Relaxed structures from a DFT study of N on Te's site in CdTe (F-43m)

They can include metastable forms and reference structures, such as a clean host or a free molecule. Learned potentials proposed many of the starting structures, and made any amorphous part.

A periodic cell (27 Cd, 1 N and 26 Te atoms, charge -1), relaxed in r2SCAN+rVV10:
54
Lattice="9.7754 0 -9.7754 0 9.7754 -9.7754 9.7754 9.7754 0" pbc="T T T"
Cd 16.297 16.307 -19.513
Cd 10.128 10.139 -19.199
Cd 12.669 12.69 -19.185
Te 14.578 14.573 -17.987
Te 18.001 17.999 -17.963
N 11.408 11.399 -17.927
Cd 10.134 12.678 -16.654
Cd 12.68 10.144 -16.646
Cd 9.764 6.565 -16.277
Cd 6.561 9.772 -16.277
Cd 16.239 13.053 -16.285
Cd 13.043 16.238 -16.288
Te 14.578 11.348 -14.753
Te 11.341 14.575 -14.753
Te 11.448 8.225 -14.744
Te 8.224 11.452 -14.742
Te 17.923 14.646 -14.668
Te 14.656 17.909 -14.673
Cd 9.766 9.774 -13.078
Cd 13.045 13.056 -13.094
Cd 9.771 3.28 -12.98
Cd 6.518 6.518 -13.036
Cd 13.004 6.536 -13.032
Cd 3.278 9.772 -12.991
Cd 16.295 9.828 -13.034
Cd 6.516 13.011 -13.027
Cd 9.819 16.306 -13.032
Te 8.153 8.137 -11.402
Te 14.666 8.153 -11.401
Te 11.407 11.405 -11.43
Te 14.661 14.647 -11.406
Te 8.152 14.664 -11.402
Te 11.467 4.803 -11.319
Te 18.007 11.352 -11.321
Te 4.806 11.451 -11.32
Te 11.367 18.001 -11.325
Cd 6.573 3.28 -9.781
Cd 9.772 6.47 -9.781
Cd 3.278 6.565 -9.788
Cd 6.478 9.774 -9.791
Cd 13.025 9.796 -9.766
Cd 9.785 13.031 -9.768
Te 8.233 4.804 -8.084
Te 11.408 8.122 -8.147
Te 4.807 8.231 -8.106
Te 8.126 11.403 -8.147
Te 14.684 11.403 -8.147
Te 11.405 14.679 -8.149
Cd 6.518 6.538 -6.551
Cd 9.789 9.794 -6.529
Cd 13.029 13.035 -6.522
Te 4.888 4.889 -4.89
Te 8.153 8.152 -4.887
Te 11.406 11.401 -4.867

A periodic cell (27 Cd, 1 N and 26 Te atoms, charge +1), relaxed in r2SCAN+rVV10:
54
Lattice="9.7754 0 -9.7754 0 9.7754 -9.7754 9.7754 9.7754 0" pbc="T T T"
Te 17.93 17.909 -17.891
N 12.339 12.321 -17.577
Te 13.871 13.853 -17.591
Cd 13.036 10.422 -16.556
Cd 10.444 13.018 -16.556
Cd 12.907 16.174 -16.154
Cd 16.185 12.91 -16.145
Te 11.507 8.38 -14.878
Te 8.372 11.519 -14.878
Te 17.846 14.711 -14.769
Te 14.706 17.849 -14.776
Te 14.62 11.368 -14.403
Te 11.364 14.615 -14.404
Cd 9.794 9.817 -13.136
Cd 6.529 6.554 -13.018
Cd 9.658 16.26 -12.935
Cd 13.069 13.077 -12.766
Te 11.356 4.875 -11.536
Te 8.194 8.18 -11.456
Te 4.871 11.347 -11.542
Te 17.888 11.482 -11.452
Te 14.51 8.073 -11.395
Te 8.063 14.506 -11.374
Te 11.473 17.881 -11.438
Te 11.354 11.356 -11.329
Te 14.749 14.745 -11.264
Cd 9.744 6.487 -9.823
Cd 6.496 9.761 -9.839
Cd 12.975 9.768 -9.675
Cd 9.762 12.984 -9.67
Cd 6.597 3.329 -9.649
Cd 3.314 6.591 -9.647
Te 14.685 11.394 -8.164
Te 11.404 14.668 -8.152
Te 11.394 8.036 -8.12
Te 4.841 8.323 -8.062
Te 8.047 11.382 -8.116
Te 8.339 4.819 -8.038
Cd 6.547 6.552 -6.58
Cd 9.741 9.735 -6.578
Cd 13.032 13.018 -6.556
Cd 6.558 0.107 -6.471
Cd 0.109 6.55 -6.465
Te 4.891 4.895 -4.977
Te 11.371 11.369 -4.967
Te 8.14 8.124 -4.857
Cd 6.54 3.196 -3.458
Cd 3.18 6.558 -3.46
Cd 13.047 9.731 -3.423
Cd 9.733 13.066 -3.424
Cd 6.494 9.665 -3.18
Cd 9.477 9.489 -0.384
Cd 2.86 2.863 -0.291
Cd 6.737 6.753 -0.299

A periodic cell (27 Cd, 1 N and 26 Te atoms, atomic moments summing to 0.4 μB), relaxed in r2SCAN+rVV10 with forces of up to 0.18 eV/Å left:
54
Lattice="9.7754 0 -9.7754 0 9.7754 -9.7754 9.7754 9.7754 0" pbc="T T T"
Te 17.942 17.924 -17.888
Te 13.948 13.931 -17.747
N 12.332 12.319 -17.603
Cd 12.954 10.425 -16.611
Cd 10.436 12.918 -16.605
Cd 6.556 9.874 -16.231
Cd 16.134 12.984 -16.207
Cd 12.979 16.122 -16.22
Te 11.513 8.361 -14.851
Te 8.352 11.52 -14.851
Te 17.85 14.699 -14.764
Te 14.694 17.843 -14.771
Te 14.63 11.351 -14.463
Te 11.342 14.63 -14.471
Cd 9.788 9.807 -13.126
Cd 6.537 6.555 -13.016
Cd 16.273 9.694 -12.95
Cd 13.061 13.076 -12.867
Cd 9.692 16.279 -12.935
Te 11.386 4.85 -11.506
Te 4.86 11.364 -11.527
Te 14.533 8.076 -11.386
Te 8.195 8.172 -11.434
Te 17.907 11.472 -11.425
Te 8.069 14.539 -11.377
Te 11.462 17.911 -11.41
Te 11.367 11.371 -11.349
Te 14.727 14.722 -11.299
Cd 9.763 6.467 -9.812
Cd 6.487 9.775 -9.833
Cd 6.599 3.346 -9.661
Cd 3.33 6.596 -9.666
Cd 12.973 9.768 -9.687
Cd 9.757 12.99 -9.687
Te 14.688 11.396 -8.163
Te 11.408 14.674 -8.156
Te 11.401 8.043 -8.111
Te 4.843 8.315 -8.056
Te 8.055 11.392 -8.111
Te 8.328 4.819 -8.024
Cd 6.544 6.551 -6.589
Cd 9.738 9.736 -6.568
Cd 0.104 6.554 -6.453
Cd 13.033 13.023 -6.548
Te 4.893 4.9 -4.962
Te 11.373 11.373 -4.952
Te 8.135 8.127 -4.849
Cd 6.533 3.189 -3.431
Cd 3.174 6.549 -3.429
Cd 13.061 9.73 -3.404
Cd 9.736 13.082 -3.392
Cd 2.667 2.646 -0.263
Cd 6.682 6.699 -0.205
Cd 9.642 9.661 -0.194

A periodic cell (64 Cd, 1 N and 63 Te atoms, charge -1), relaxed in r2SCAN+rVV10:
128
Lattice="-13.0339 0 13.0339 0 13.0339 13.0339 -13.0339 13.0339 0" pbc="T T T"
Cd -13.044 9.833 3.266
Cd -16.235 13.026 3.267
Te -11.359 11.505 4.783
Te -14.562 14.71 4.784
Te -4.882 4.883 4.886
Te -8.152 8.155 4.883
Cd -13.034 6.523 6.527
Cd -6.523 6.518 6.514
Cd -16.292 9.776 6.515
Cd -9.809 9.831 6.46
Cd -19.544 13.036 6.524
Cd -13.045 13.026 6.455
Cd -16.241 16.265 6.461
Te -11.377 8.141 8.148
Te -4.888 8.147 8.146
Te -14.655 11.408 8.137
Te -8.153 11.405 8.133
Te -17.923 14.688 8.147
Te -11.407 14.66 8.112
Te -14.661 17.913 8.135
Te -8.149 4.88 8.157
Cd -13.037 3.263 9.84
Cd -16.289 6.508 9.778
Cd -9.802 6.462 9.829
Cd -19.552 9.775 9.775
Cd -13.034 9.765 9.77
Cd -6.522 9.785 9.779
Cd -22.799 13.025 9.834
Cd -16.3 13.037 9.767
Cd -9.788 13.047 9.756
Cd -19.61 16.261 9.832
Cd -13.022 16.283 9.757
Cd -16.29 19.549 9.778
Te -14.653 8.126 11.416
Te -8.15 8.134 11.408
Te -17.93 11.407 11.412
Te -11.403 11.4 11.401
Te -4.875 11.405 11.411
Te -14.665 14.664 11.402
Te -8.144 14.656 11.401
Te -17.933 17.912 11.406
Te -11.406 17.923 11.401
Te -14.66 21.187 11.408
Te -11.349 4.778 11.512
Te -21.287 14.71 11.51
Cd -16.228 3.264 13.031
Cd -13.04 6.449 13.03
Cd -19.54 6.523 13.033
Cd -22.801 9.833 13.024
Cd -16.298 9.765 13.035
Cd -9.788 9.76 13.044
Cd -19.612 13.025 13.022
Cd -13.037 13.032 13.03
Cd -6.5 13.046 13.044
Cd -16.31 16.283 13.044
Cd -9.771 16.297 13.029
Cd -13.023 19.569 13.044
Cd -19.607 19.496 13.058
Cd -16.237 22.864 13.066
Cd -25.708 13.394 13.394
Cd -23.178 15.93 13.4
Te -21.288 17.811 14.606
Te -17.924 21.174 14.635
Te -14.56 24.539 14.617
Te -14.558 4.778 14.72
Te -17.921 8.142 14.691
Te -11.406 8.112 14.662
Te -14.665 11.4 14.664
Te -8.144 11.399 14.66
Te -21.285 11.506 14.709
N -24.44 14.656 14.662
Te -17.953 14.657 14.658
Te -11.404 14.662 14.663
Te -4.857 14.659 14.665
Te -14.666 17.922 14.661
Te -8.143 17.923 14.665
Te -11.405 21.21 14.663
Cd -23.173 13.395 15.929
Cd -25.708 15.926 15.928
Cd -16.24 6.464 16.267
Cd -19.609 9.832 16.259
Cd -13.024 9.76 16.28
Cd -16.31 13.046 16.28
Cd -9.772 13.031 16.295
Cd -19.616 16.295 16.292
Cd -13.039 16.297 16.296
Cd -6.501 16.283 16.28
Cd -22.808 19.484 16.294
Cd -16.304 19.557 16.291
Cd -9.787 19.569 16.281
Cd -19.547 22.798 16.29
Te -21.288 14.607 17.812
Te -24.496 17.812 17.813
Te -14.661 8.136 17.918
Te -17.935 11.405 17.914
Te -11.407 11.399 17.924
Te -14.665 14.656 17.923
Te -8.144 14.664 17.924
Te -17.934 17.902 17.909
Te -11.403 17.922 17.925
Te -21.192 21.16 17.909
Te -14.656 21.184 17.913
Te -17.914 24.44 17.913
Cd -16.289 9.785 19.546
Cd -19.608 13.063 19.493
Cd -22.807 16.298 19.483
Cd -26.043 19.496 19.494
Cd -19.556 19.543 19.544
Cd -13.023 13.046 19.568
Cd -16.302 16.289 19.557
Cd -9.789 16.283 19.568
Cd -22.811 22.798 19.554
Te -14.657 11.405 21.193
Te -17.922 14.63 21.179
Te -11.402 14.658 21.212
Te -21.192 17.903 21.166
Te -14.652 17.902 21.191
Te -24.467 21.175 21.177
Te -17.922 21.168 21.179
Te -21.189 24.44 21.188
Cd -19.544 16.29 22.799
Cd -22.811 19.557 22.796
Cd -16.238 13.063 22.864
Cd -26.036 22.864 22.865
Te -17.91 17.902 24.449
Te -21.188 21.184 24.445
Te -14.556 14.607 24.546
Te -24.485 24.539 24.542

A periodic cell (27 Cd, 1 N and 26 Te atoms, charge -1), relaxed in HSE06:
54
Lattice="9.7754 0 -9.7754 0 9.7754 -9.7754 9.7754 9.7754 0" pbc="T T T"
Cd 16.297 16.307 -19.513
Cd 10.128 10.139 -19.199
Cd 12.669 12.69 -19.185
Te 14.578 14.573 -17.987
Te 18.001 17.999 -17.963
N 11.408 11.399 -17.927
Cd 10.134 12.678 -16.654
Cd 12.68 10.144 -16.646
Cd 9.764 6.565 -16.277
Cd 6.561 9.772 -16.277
Cd 16.239 13.053 -16.285
Cd 13.043 16.238 -16.288
Te 14.578 11.348 -14.753
Te 11.341 14.575 -14.753
Te 11.448 8.225 -14.744
Te 8.224 11.452 -14.742
Te 17.923 14.646 -14.668
Te 14.656 17.909 -14.673
Cd 9.766 9.774 -13.078
Cd 13.045 13.056 -13.094
Cd 9.771 3.28 -12.98
Cd 6.518 6.518 -13.036
Cd 13.004 6.536 -13.032
Cd 3.278 9.772 -12.991
Cd 16.295 9.828 -13.034
Cd 6.516 13.011 -13.027
Cd 9.819 16.306 -13.032
Te 8.153 8.137 -11.402
Te 14.666 8.153 -11.401
Te 11.407 11.405 -11.43
Te 14.661 14.647 -11.406
Te 8.152 14.664 -11.402
Te 11.467 4.803 -11.319
Te 18.007 11.352 -11.321
Te 4.806 11.451 -11.32
Te 11.367 18.001 -11.325
Cd 6.573 3.28 -9.781
Cd 9.772 6.47 -9.781
Cd 3.278 6.565 -9.788
Cd 6.478 9.774 -9.791
Cd 13.025 9.796 -9.766
Cd 9.785 13.031 -9.768
Te 8.233 4.804 -8.084
Te 11.408 8.122 -8.147
Te 4.807 8.231 -8.106
Te 8.126 11.403 -8.147
Te 14.684 11.403 -8.147
Te 11.405 14.679 -8.149
Cd 6.518 6.538 -6.551
Cd 9.789 9.794 -6.529
Cd 13.029 13.035 -6.522
Te 4.888 4.889 -4.89
Te 8.153 8.152 -4.887
Te 11.406 11.401 -4.867

A periodic cell (27 Cd, 1 N and 26 Te atoms, net moment 1 μB), relaxed in HSE06 with forces of up to 0.15 eV/Å left:
54
Lattice="9.7754 0 -9.7754 0 9.7754 -9.7754 9.7754 9.7754 0" pbc="T T T"
Cd 16.283 16.303 -19.512
Cd 10.111 10.115 -19.214
Cd 12.651 12.672 -19.196
Te 14.562 14.558 -17.996
Te 17.99 17.987 -17.962
N 11.39 11.381 -17.934
Cd 12.665 10.126 -16.659
Cd 10.122 12.672 -16.665
Cd 9.76 6.561 -16.281
Cd 6.555 9.774 -16.274
Cd 16.221 13.049 -16.29
Cd 13.036 16.233 -16.293
Te 14.567 11.327 -14.761
Te 11.334 14.56 -14.764
Te 11.44 8.216 -14.742
Te 8.216 11.448 -14.741
Te 17.912 14.636 -14.677
Te 14.649 17.898 -14.678
Cd 9.758 9.779 -13.077
Cd 13.041 13.05 -13.107
Cd 9.763 3.285 -12.984
Cd 13.004 6.541 -13.026
Cd 3.284 9.778 -12.994
Cd 16.292 9.828 -13.038
Cd 6.518 13.028 -13.032
Cd 9.82 16.305 -13.043
Cd 16.291 16.296 -13.04
Te 8.148 8.129 -11.403
Te 14.661 8.154 -11.398
Te 11.401 11.402 -11.433
Te 14.654 14.638 -11.418
Te 8.15 14.668 -11.404
Te 11.46 4.796 -11.32
Te 18.001 11.345 -11.327
Te 4.811 11.454 -11.329
Te 11.368 17.99 -11.337
Cd 6.568 3.285 -9.791
Cd 9.771 6.473 -9.779
Cd 3.277 6.564 -9.794
Cd 6.476 9.781 -9.795
Cd 13.019 9.806 -9.765
Cd 9.781 13.04 -9.773
Te 8.123 11.402 -8.152
Te 11.405 14.673 -8.151
Te 8.23 4.795 -8.09
Te 11.405 8.119 -8.148
Te 4.81 8.22 -8.111
Te 14.685 11.4 -8.146
Cd 6.525 6.542 -6.55
Cd 3.258 3.268 -6.519
Cd 9.79 9.806 -6.532
Te 4.888 4.896 -4.889
Te 8.157 8.153 -4.892
Te 11.408 11.401 -4.867

A periodic cell (27 Cd, 1 N and 26 Te atoms, charge +1), relaxed in HSE06 with forces of up to 0.15 eV/Å left:
54
Lattice="9.7754 0 -9.7754 0 9.7754 -9.7754 9.7754 9.7754 0" pbc="T T T"
Te 17.924 17.907 -17.903
N 12.325 12.307 -17.58
Te 13.846 13.829 -17.54
Cd 13.055 10.426 -16.556
Cd 10.448 13.037 -16.559
Cd 12.907 16.181 -16.154
Cd 16.19 12.909 -16.145
Te 11.499 8.376 -14.875
Te 8.369 11.511 -14.879
Te 17.85 14.705 -14.765
Te 14.699 17.852 -14.772
Te 14.623 11.392 -14.412
Te 11.392 14.618 -14.415
Cd 9.797 9.82 -13.129
Cd 6.524 6.548 -13.021
Cd 16.263 9.679 -12.962
Cd 9.671 16.255 -12.946
Cd 13.074 13.079 -12.771
Te 11.342 4.871 -11.543
Te 8.188 8.178 -11.461
Te 4.868 11.332 -11.549
Te 14.526 8.087 -11.391
Te 17.887 11.473 -11.447
Te 8.076 14.523 -11.374
Te 11.464 17.88 -11.435
Te 11.364 11.363 -11.328
Te 14.745 14.74 -11.268
Cd 9.748 6.497 -9.822
Cd 6.503 9.764 -9.837
Cd 6.592 3.325 -9.655
Cd 3.312 6.588 -9.654
Cd 12.976 9.767 -9.678
Cd 9.761 12.983 -9.673
Te 14.685 11.391 -8.165
Te 11.403 14.668 -8.153
Te 8.331 4.825 -8.053
Te 11.393 8.047 -8.114
Te 4.848 8.317 -8.077
Te 8.055 11.381 -8.11
Cd 6.552 6.556 -6.569
Cd 9.737 9.732 -6.567
Cd 13.031 13.015 -6.559
Cd 6.556 0.098 -6.477
Cd 0.099 6.55 -6.473
Te 4.89 4.894 -4.978
Te 11.372 11.369 -4.968
Te 8.138 8.126 -4.842
Cd 6.546 3.205 -3.453
Cd 3.192 6.564 -3.454
Cd 13.039 9.721 -3.425
Cd 9.724 13.057 -3.426
Cd 9.466 9.478 -0.384
Cd 2.866 2.867 -0.282
Cd 6.734 6.75 -0.295

A periodic cell (27 Cd, 1 N and 26 Te atoms, net moment 1 μB), relaxed in HSE06 with forces of up to 0.12 eV/Å left:
54
Lattice="9.7754 0 -9.7754 0 9.7754 -9.7754 9.7754 9.7754 0" pbc="T T T"
Te 17.942 17.927 -17.896
Te 13.935 13.918 -17.691
N 12.323 12.308 -17.604
Cd 12.967 10.424 -16.612
Cd 10.436 12.93 -16.608
Cd 6.554 9.862 -16.24
Cd 16.146 12.978 -16.204
Cd 12.972 16.135 -16.218
Te 8.345 11.504 -14.851
Te 11.498 8.355 -14.849
Te 17.851 14.695 -14.762
Te 14.691 17.844 -14.77
Te 14.629 11.376 -14.472
Te 11.369 14.627 -14.48
Cd 9.791 9.809 -13.117
Cd 6.532 6.549 -13.021
Cd 16.27 9.71 -12.956
Cd 13.065 13.078 -12.866
Cd 9.707 16.275 -12.946
Te 11.365 4.844 -11.516
Te 4.854 11.344 -11.535
Te 14.548 8.091 -11.382
Te 8.188 8.166 -11.44
Te 17.91 11.466 -11.419
Te 8.084 14.554 -11.374
Te 11.455 17.912 -11.407
Te 11.375 11.379 -11.348
Te 14.727 14.722 -11.303
Cd 9.768 6.477 -9.813
Cd 6.495 9.777 -9.832
Cd 6.593 3.339 -9.671
Cd 3.324 6.59 -9.676
Cd 12.974 9.77 -9.69
Cd 9.759 12.99 -9.688
Te 14.687 11.394 -8.162
Te 11.405 14.675 -8.155
Te 11.399 8.057 -8.108
Te 4.848 8.305 -8.076
Te 8.064 11.392 -8.109
Te 8.317 4.826 -8.045
Cd 6.549 6.557 -6.575
Cd 9.736 9.737 -6.559
Cd 13.03 13.02 -6.552
Cd 0.091 6.554 -6.462
Te 4.891 4.896 -4.964
Te 11.373 11.373 -4.952
Te 8.136 8.132 -4.837
Cd 6.538 3.197 -3.423
Cd 3.183 6.554 -3.421
Cd 13.052 9.717 -3.409
Cd 9.722 13.071 -3.398
Cd 2.675 2.652 -0.256
Cd 6.679 6.695 -0.197
Cd 9.649 9.667 -0.181

A periodic cell (27 Cd, 1 N and 26 Te atoms, charge +1), relaxed in DD-RSH-CAM with forces of up to 0.21 eV/Å left:
54
Lattice="9.7754 0 -9.7754 0 9.7754 -9.7754 9.7754 9.7754 0" pbc="T T T"
Te 17.923 17.907 -17.898
N 12.32 12.302 -17.589
Te 13.835 13.818 -17.543
Cd 13.051 10.43 -16.56
Cd 10.452 13.033 -16.562
Cd 12.912 16.176 -16.159
Cd 16.186 12.913 -16.15
Te 11.508 8.388 -14.885
Te 8.38 11.521 -14.888
Te 17.848 14.71 -14.77
Te 14.703 17.851 -14.777
Te 14.62 11.39 -14.412
Te 11.39 14.615 -14.416
Cd 9.798 9.821 -13.134
Cd 6.525 6.548 -13.02
Cd 16.261 9.678 -12.96
Cd 9.67 16.252 -12.944
Cd 13.074 13.079 -12.769
Te 11.344 4.875 -11.543
Te 8.19 8.18 -11.462
Te 4.872 11.335 -11.549
Te 14.521 8.082 -11.388
Te 17.889 11.477 -11.444
Te 8.07 14.518 -11.37
Te 11.467 17.883 -11.432
Te 11.361 11.361 -11.33
Te 14.747 14.743 -11.264
Cd 9.747 6.495 -9.822
Cd 6.502 9.762 -9.837
Cd 6.595 3.326 -9.651
Cd 3.314 6.59 -9.65
Cd 12.976 9.766 -9.678
Cd 9.761 12.982 -9.673
Te 14.687 11.39 -8.165
Te 11.403 14.67 -8.153
Te 11.394 8.044 -8.114
Te 4.844 8.323 -8.068
Te 8.052 11.382 -8.11
Te 8.337 4.821 -8.044
Cd 6.552 6.556 -6.574
Cd 9.736 9.731 -6.57
Cd 13.031 13.016 -6.559
Cd 6.56 0.102 -6.475
Cd 0.103 6.554 -6.47
Te 4.892 4.896 -4.978
Te 11.371 11.369 -4.968
Te 8.137 8.126 -4.843
Cd 6.55 3.201 -3.458
Cd 3.189 6.567 -3.459
Cd 13.043 9.719 -3.427
Cd 9.722 13.061 -3.428
Cd 9.478 9.49 -0.369
Cd 2.859 2.861 -0.286
Cd 6.715 6.731 -0.273

A periodic cell (27 Cd, 1 N and 26 Te atoms, net moment 1 μB), relaxed in DD-RSH-CAM with forces of up to 0.12 eV/Å left:
54
Lattice="9.7754 0 -9.7754 0 9.7754 -9.7754 9.7754 9.7754 0" pbc="T T T"
Te 18.165 18.152 -17.937
Te 13.761 13.75 -17.697
N 12.283 12.268 -17.47
Cd 12.998 10.354 -16.529
Cd 10.363 12.973 -16.531
Cd 9.853 6.576 -16.268
Cd 12.935 16.093 -16.259
Cd 16.099 12.946 -16.24
Te 11.517 8.338 -14.824
Te 8.323 11.525 -14.826
Te 17.832 14.69 -14.831
Te 14.693 17.818 -14.849
Te 14.637 11.366 -14.438
Te 11.371 14.627 -14.448
Cd 19.46 13.087 -13.169
Cd 9.793 9.815 -13.125
Cd 16.294 16.308 -13.075
Cd 16.277 9.68 -12.943
Cd 9.675 16.263 -12.94
Cd 13.065 13.066 -12.838
Te 11.39 4.776 -11.475
Te 8.172 8.155 -11.479
Te 4.782 11.361 -11.502
Te 14.561 8.07 -11.352
Te 17.916 11.437 -11.436
Te 11.428 17.91 -11.443
Te 11.366 11.368 -11.336
Te 8.061 14.557 -11.343
Te 14.737 14.73 -11.309
Cd 9.77 6.463 -9.867
Cd 6.478 9.78 -9.881
Cd 6.608 3.311 -9.712
Cd 3.295 6.606 -9.725
Cd 12.986 9.771 -9.676
Cd 9.765 12.998 -9.672
Te 14.688 11.41 -8.161
Te 11.417 14.683 -8.154
Te 8.313 4.826 -8.068
Te 11.38 8.043 -8.133
Te 4.834 8.307 -8.099
Te 8.045 11.379 -8.131
Cd 6.538 6.557 -6.594
Cd 9.74 9.744 -6.564
Cd 6.576 0.08 -6.502
Cd 13.011 13.008 -6.535
Te 4.888 4.898 -4.97
Te 8.13 8.121 -4.859
Te 11.365 11.365 -4.934
Cd 6.484 3.199 -3.382
Cd 3.185 6.508 -3.378
Cd 13.07 9.671 -3.42
Cd 6.967 6.976 -0.293
Cd 2.4 2.375 -0.189
Cd 0.275 0.279 -0.059

A periodic cell (27 Cd, 1 N and 26 Te atoms, charge -1), relaxed in DD-RSH-CAM:
54
Lattice="9.7754 0 -9.7754 0 9.7754 -9.7754 9.7754 9.7754 0" pbc="T T T"
Cd 16.297 16.308 -19.518
Cd 10.136 10.141 -19.195
Cd 12.665 12.679 -19.185
Te 14.575 14.573 -17.998
Te 18.004 18.002 -17.975
N 11.404 11.4 -17.923
Cd 12.674 10.142 -16.653
Cd 10.135 12.675 -16.655
Cd 9.767 6.569 -16.28
Cd 6.565 9.775 -16.279
Cd 16.237 13.051 -16.289
Cd 13.041 16.238 -16.289
Te 14.576 11.336 -14.753
Te 11.332 14.575 -14.754
Te 11.46 8.225 -14.744
Te 8.223 11.462 -14.742
Te 17.927 14.646 -14.669
Te 14.655 17.915 -14.673
Cd 9.765 9.775 -13.082
Cd 13.042 13.054 -13.095
Cd 9.775 3.278 -12.977
Cd 6.519 6.521 -13.034
Cd 13.007 6.534 -13.033
Cd 3.277 9.775 -12.986
Cd 16.296 9.823 -13.033
Cd 6.517 13.017 -13.031
Cd 9.812 16.306 -13.032
Te 8.154 8.141 -11.4
Te 14.667 8.149 -11.406
Te 11.404 11.403 -11.427
Te 14.66 14.647 -11.402
Te 8.147 14.666 -11.406
Te 11.477 4.803 -11.319
Te 18.008 11.343 -11.318
Te 4.81 11.465 -11.327
Te 11.354 17.998 -11.326
Cd 6.576 3.279 -9.778
Cd 9.772 6.467 -9.78
Cd 3.275 6.569 -9.786
Cd 6.472 9.775 -9.79
Cd 13.028 9.795 -9.768
Cd 9.784 13.037 -9.77
Te 8.232 4.803 -8.076
Te 11.406 8.125 -8.149
Te 4.811 8.225 -8.092
Te 8.13 11.401 -8.15
Te 14.683 11.405 -8.144
Te 11.407 14.679 -8.147
Cd 3.256 3.263 -6.52
Cd 6.519 6.534 -6.545
Cd 9.787 9.793 -6.524
Te 4.889 4.892 -4.887
Te 8.148 8.149 -4.887
Te 11.409 11.404 -4.868

A periodic cell (27 Cd, 1 N and 26 Te atoms, net moment 1 μB), relaxed in DD-RSH-CAM with forces of up to 0.11 eV/Å left:
54
Lattice="9.7754 0 -9.7754 0 9.7754 -9.7754 9.7754 9.7754 0" pbc="T T T"
Cd 16.283 16.303 -19.516
Cd 10.122 10.125 -19.203
Cd 12.651 12.666 -19.195
Te 14.562 14.558 -18.004
Te 17.993 17.989 -17.976
N 11.393 11.384 -17.931
Cd 12.662 10.128 -16.663
Cd 10.125 12.665 -16.668
Cd 9.763 6.565 -16.283
Cd 6.56 9.779 -16.277
Cd 16.222 13.048 -16.292
Cd 13.034 16.236 -16.296
Te 14.567 11.316 -14.763
Te 11.325 14.559 -14.766
Te 11.453 8.215 -14.743
Te 8.216 11.46 -14.741
Te 17.917 14.636 -14.676
Te 14.649 17.905 -14.678
Cd 9.757 9.781 -13.084
Cd 13.038 13.048 -13.107
Cd 9.767 3.282 -12.981
Cd 6.516 6.523 -13.039
Cd 13.002 6.537 -13.028
Cd 3.28 9.782 -12.99
Cd 16.291 9.822 -13.038
Cd 6.517 13.026 -13.034
Cd 9.815 16.305 -13.044
Te 8.15 8.133 -11.401
Te 14.662 8.147 -11.405
Te 11.399 11.399 -11.429
Te 14.653 14.637 -11.412
Te 8.145 14.67 -11.409
Te 11.469 4.795 -11.321
Te 18.003 11.334 -11.324
Te 4.81 11.465 -11.332
Te 11.354 17.992 -11.334
Cd 6.571 3.282 -9.786
Cd 9.771 6.471 -9.78
Cd 3.274 6.568 -9.79
Cd 6.469 9.783 -9.795
Cd 13.025 9.801 -9.768
Cd 9.779 13.045 -9.775
Te 8.126 11.399 -8.154
Te 8.229 4.794 -8.082
Te 11.402 8.124 -8.15
Te 4.809 8.218 -8.097
Te 14.681 11.403 -8.144
Te 11.407 14.673 -8.149
Cd 6.523 6.538 -6.55
Cd 3.26 3.272 -6.517
Cd 9.787 9.802 -6.526
Te 4.889 4.897 -4.887
Te 8.149 8.147 -4.891
Te 11.41 11.403 -4.869

A periodic cell (27 Cd and 27 Te atoms), relaxed in DD-RSH-CAM:
54
Lattice="9.7754 0 -9.7754 0 9.7754 -9.7754 9.7754 9.7754 0" pbc="T T T"
Te 11.423 11.42 -17.923
Te 14.666 14.662 -17.939
Te 17.932 17.929 -17.929
Cd 9.78 6.536 -16.294
Cd 6.531 9.784 -16.294
Cd 13.039 9.793 -16.285
Cd 9.785 13.044 -16.284
Cd 16.288 13.046 -16.299
Te 11.409 8.153 -14.662
Te 8.155 11.406 -14.661
Te 14.661 11.415 -14.654
Te 11.42 14.654 -14.654
Te 17.92 14.664 -14.677
Te 14.666 17.917 -14.677
Cd 9.787 9.793 -13.029
Cd 16.289 9.794 -13.033
Cd 13.037 13.039 -12.999
Cd 9.79 16.291 -13.036
Cd 16.294 16.3 -13.045
Te 11.398 4.884 -11.426
Te 8.146 8.144 -11.413
Te 14.663 8.147 -11.404
Te 4.883 11.396 -11.426
Te 11.405 11.401 -11.382
Te 17.925 11.407 -11.404
Te 8.15 14.66 -11.405
Te 14.674 14.669 -11.397
Te 11.41 17.921 -11.405
Cd 9.803 0.032 -9.772
Cd 6.526 3.273 -9.767
Cd 3.269 6.532 -9.769
Cd 9.775 6.518 -9.787
Cd 6.51 9.782 -9.788
Cd 13.038 9.773 -9.759
Cd 9.767 13.042 -9.758
Te 8.157 4.887 -8.142
Te 11.397 8.132 -8.147
Te 4.89 8.153 -8.142
Te 8.134 11.393 -8.147
Te 14.669 11.402 -8.146
Te 11.406 14.667 -8.147
Cd 6.521 6.527 -6.523
Cd 13.04 6.518 -6.524
Cd 9.759 9.765 -6.518
Cd 13.032 13.038 -6.524
Te 4.886 4.884 -4.898
Te 8.141 8.137 -4.875
Te 11.395 11.395 -4.905
Cd 6.518 3.271 -3.264
Cd 3.264 6.526 -3.265
Cd 13.025 9.777 -3.277
Cd 9.77 13.034 -3.276
Cd 3.266 3.273 -0.032
Cd 6.534 6.539 -0.011
